Simulation summary

Compound & Space group & Functional & Result & lab value \\
\hline
Bi1 Cl2 O2 Tl1 & Pmmn & r2SCAN & net spin moment 0.00 μB per atom & - \\
Ca3Ge & Pnma & PBE & heat of formation -0.41 eV per atom & - \\
Cs1 S2 V1 & P-1 & r2SCAN+rVV10 & theoretical density 3.45 g/cm³; energy relative to competing phases 57 meV atom⁻¹; cohesive energy 4.32 eV per atom & - \\
manganese disulphide & P-3m1 & r2SCAN+rVV10 & energy difference ΔE = E(AFM) − E(FM) with both states in the same structure 0.0 meV per magnetic atom; change in the magnetic energy difference (antiparallel minus parallel) per 1% volume increase 0.01 meV per magnetic atom; volume expansion with ferromagnetically aligned spins relative to antiferromagnetically aligned spins 0.01 %; FM/AFM ratio of local magnetic moment magnitudes 1.00; magnitude of the change in the energy difference between parallel and antiparallel spin configurations on 1% volume expansion 0.01 meV per magnetic atom; magnitude of the critical volume strain for the energy crossover of the two magnetic orderings 4.0 % & - \\
K2 Pt1 S2 & Immm & r2SCAN & average volume per atom 24.2 Å^3/atom & volume 23.82 Å³/atom (diffraction) \\
Rb2MgF6 & P2/m & PBE0 & net spin moment 0.00 μB per atom & - \\
Be2 Sc1 & P63/mmc & rev-vdW-DF2 & net spin moment 0.00 μB per atom & - \\
MnGe & P213 & PBE & largest atomic magnetic moment 2.11 μB; spontaneous magnetization 0.87 T; spin polarization ratio at the Fermi energy (absolute value) 45 %; ferromagnetic stabilization energy relative to the lowest competing magnetic order 51 meV per magnetic atom & ordered moment 1.81 μB (B20, for Mn, neutron powder diffraction), saturation moment per atom 1 μB (cubic B20 (FeSi type), ceramic, high-field magnetisation) \\
cubic strontium difluoride & - & PBE & theoretical density 4.15 g/cm³; cohesive energy 5.24 eV per atom & density 4.286 g/cm³ (260 K), cohesive energy 5.29 eV per atom (fluorite) \\
Ba3(AsO4)As & R3m & r2SCAN+rVV10 & average volume per atom 21.6 Å^3/atom & - \\
inverse spinel nickel manganite & Imma & r2SCAN & largest atomic magnetic moment 3.77 μB; spontaneous magnetization 0.96 T; ferromagnetic stabilization energy relative to the lowest competing magnetic order -80 meV per magnetic atom & NiMn2O4 (phase not stated): saturation moment per atom 0.25 μB (4.2 K, cation distribution parameter y = 0.93) \\
Fe2 Rb1 S3 & Cmcm & PBE & heat of formation -0.78 eV per atom & - \\
Cu1 Hf4 P4 & P-6m2 & r2SCAN & average volume per atom 16.9 Å^3/atom & - \\
Bi2 F1 K2 Lu2 & I4/mmm & r2SCAN & heat of formation -1.31 eV per atom & - \\
Rh1 Sb1 Te3 & Pnma & PBE & net spin moment 0.00 μB per atom & - \\
Al1 Ba1 Si1 & P-6m2 & r2SCAN & average volume per atom 27.9 Å^3/atom & - \\